Crystal & Space group & Case & expt. & Method & Remark & Result \\
\hline
chalcopyrite MgN$_{2}$Si & I-42d & -2.4% biaxial strain in the (001) plane & unstrained MgN2Si (wurtzite-type superstructure, orthorhombic, Pna21): band gap = 5.6 eV (powder, X-ray absorption and emission spectroscopy) & LAK & - & theoretical band gap 4.45 eV \\
B2 BaS & - & at 3 GPa & - & PBEsol+D3(BJ) & doubtful & hole mass (harmonic mean over directions) 0.356 m_e \\
TcPt$_{3}$O$_{6}$ (technetium platinum oxide) & Cmmm & - & - & DFT (PBEsol) & - & bulk modulus 249 GPa \\
In2GaPBi2 & I-4m2 & +1.2% shear strain between [001] and [110] & - & DFT (PBEsol) & - & density of states within about 0.2 eV of the Fermi level 0.088 states/eV per atom; energy relative to the unstrained cell 0.338 meV/atom; shear stress 0.289 GPa \\
NbWPtCu intermetallic & Pmm2 & at 4 GPa & - & DFT (PBEsol) & - & volume 14.6 Å³/atom \\
Na2ScMnO4 & P2/m & - & - & DFT (r2SCAN) & - & mean distance from the Mn site to its 6 nearest neighbours 2.073 Å \\
SrTiIrAl intermetallic & F-43m & - & - & RPA@r²SCAN & - & formation energy -0.12 eV/atom \\
RbYCl2Br2 & R3m & - & - & PET-OMat-S (machine-learned potential) & - & formation energy -2.13 eV/atom \\
Ag2CoSiTe4 & I-42m & +1.6% biaxial strain in the (001) plane & - & DFT (r2SCAN) & - & volume 29.6 Å³/atom \\
VPt4Si5 & P3m1 & - & - & vdW-DF-C09 & - & density of states within about 0.2 eV of the Fermi level 0.385 states/eV per atom \\
Rh$_{7}$Ag intermetallic & Fm-3m & - & - & hybrid DFT (HSE06) & - & formation energy 0.16 eV/atom \\
Sc$_{4}$Ag$_{2}$PdAl intermetallic & R-3m & - & - & DFT (PBEsol) & - & density of states within about 0.2 eV of the Fermi level 0.791 states/eV per atom; shear modulus (Hill average) 35.69 GPa; Young's modulus (Hill average) 95.26 GPa; elastic constant C11 151.9 GPa; elastic constant C12 79.03 GPa; elastic constant C13 56.71 GPa \\